{"compound": "Cr3CuN", "space_group": "P-4m2", "system": "on the lattice of Cr3AgN", "method": "HSE03", "computed electronic band gap [eV]": 0.00}
{"compound": "ordered CdSe0.5Te0.5", "space_group": "F-43m", "method": "r2SCAN meta-GGA", "computed electronic band gap [eV]": 0.70}
{"compound": "HfTa2NbO8", "space_group": "Imm2", "system": "-2% uniaxial strain along [010]", "method": "DFT (PBEsol)", "computed electronic band gap [eV]": 0.00}
{"compound": "LiAuO", "space_group": "Fddd", "system": "at 10 GPa", "method": "HSE06@PBE", "computed electronic band gap [eV]": 0.52}
{"compound": "platinum ditelluride", "system": "2D slab", "method": "DFT (PBEsol)", "computed electronic band gap [eV]": 0.70}
{"compound": "lanthanum yttrium sulfide", "space_group": "P3m1", "system": "-0.5% uniaxial strain along [11-20]", "method": "GW (G0W0@PBE)", "computed electronic band gap [eV]": 3.09, "experiment": "unstrained LaYS3 (P21/m): band gap = 2.0 eV (at an unstated temperature)"}
{"compound": "ordered In0.5Ga0.5N", "space_group": "R-3m", "method": "DFT (PBEsol)", "computed electronic band gap [eV]": 0.51, "experiment": "In0.5Ga0.5N (alloy, wurtzite, P63mc): band gap = 1.75 eV (film, 295 K, optical absorption)"}
{"compound": "wurtzite magnesia", "space_group": "P63mc", "system": "at 3 GPa", "method": "HSE06@PBE", "computed electronic band gap [eV]": 5.13, "experiment": "MgO (Fm-3m) at ambient pressure: band gap = 7.7 eV (direct, optical)"}
{"compound": "HCdOBr", "space_group": "P63mc", "method": "HSE06@PBE", "computed electronic band gap [eV]": 2.67}
{"compound": "Sr2TiSnO6", "space_group": "P4/mmm", "system": "on the lattice of Ba2TiSnO6", "method": "rSCAN", "computed electronic band gap [eV]": 2.15}
{"compound": "Ba2SmPaO6", "space_group": "Fm-3m", "method": "HSE06 hybrid DFT", "computed electronic band gap [eV]": 0.00}
{"compound": "β-gallia", "space_group": "C2/m", "system": "+1.5% biaxial strain in the (001) plane", "method": "PBE0@PBE", "computed electronic band gap [eV]": 4.50, "experiment": "unstrained Ga2O3 (C2/m): band gap = 4.8 eV (approximate)"}
{"compound": "K2AuYCl6", "space_group": "Fm-3m", "method": "LAK", "computed electronic band gap [eV]": 2.79}
{"compound": "lanthanum orthotantalate", "space_group": "P-4m2", "method": "HSE06@PBE", "computed electronic band gap [eV]": 3.88}
{"compound": "W2MoO9", "space_group": "Cmmm", "system": "at 5 GPa", "method": "PBE0@PBE", "computed electronic band gap [eV]": 2.49}
{"compound": "tungstic oxide", "space_group": "P4/nmm", "system": "+1.6% biaxial strain in the (001) plane", "method": "GW (G0W0@PBE)", "computed electronic band gap [eV]": 1.04, "experiment": "unstrained WO3 (P21/c): band gap = 2.68 eV (bulk)"}
{"compound": "ordered GaP0.25As0.75", "space_group": "R3m", "method": "PBEsol+D3", "computed electronic band gap [eV]": 0.47, "experiment": "GaP0.25As0.75 (alloy, F-43m): band gap = 1.72 eV (film, photoluminescence)"}
{"compound": "NbMo2Se4", "space_group": "C2/m", "system": "+1% uniaxial strain along [001]", "method": "DFT (PBEsol)", "computed electronic band gap [eV]": 0.00}
{"compound": "magnesium selenide", "space_group": "P63mc", "system": "on the lattice of MgS", "method": "HSE06@PBE", "computed electronic band gap [eV]": 4.19, "experiment": "unstrained MgSe (zinc blende, F-43m): band gap = 4.05 eV (300 K)"}
{"compound": "In2GaAl3N6", "space_group": "Cm", "system": "-1.2% biaxial strain in the (001) plane", "method": "PBE0@PBE", "computed electronic band gap [eV]": 3.28}
{"compound": "HfZrS3Se", "space_group": "P3m1", "system": "-1% uniaxial strain along [0001]", "method": "GW (G0W0@PBE)", "computed electronic band gap [eV]": 1.11}
{"compound": "ordered ZnSe0.5Te0.5", "space_group": "P-4m2", "system": "+0.5% biaxial strain in the (100) plane", "method": "RPBE", "computed electronic band gap [eV]": 0.86, "experiment": "unstrained ZnSe0.5Te0.5 (alloy, F-43m): band gap = 2.3 eV"}
{"compound": "IrRhPt6", "space_group": "P-6m2", "method": "rev-vdW-DF2", "computed electronic band gap [eV]": 0.00}
{"compound": "Hf2ZrTiSi4", "space_group": "Pm", "system": "+3% biaxial strain in the (001) plane", "method": "DFT-LDA", "computed electronic band gap [eV]": 0.00}